Simulation summary

compound, space group, theory, E_f [eV/atom], experiment
SnAuCu, "Pnma, No. 62", r2SCAN meta-GGA, -0.07, -
YCs3F6, "I4/mmm, No. 139", r2SCAN+rVV10, -3.53, -
IrLi, "P-6m2, No. 187", r2SCAN meta-GGA, -0.26, -
Cu2Pd3MoH, "P4/mmm, No. 123", r2SCAN meta-GGA, -0.06, -
tin hexaselenohypodiphosphate (Sn2P2Se6), "R-3, No. 148", r2SCAN+rVV10, -0.26, -
rock-salt SrO, Fm-3m, r2SCAN+rVV10, -3.04, "formation enthalpy = -592 kJ/mol (298 K, Kubaschewski thermochemical tables)"
Pm3AgSnS7, P63, r2SCAN meta-GGA, -1.65, -
ThPo2O6, "Immm, No. 71", r2SCAN meta-GGA, -2.06, -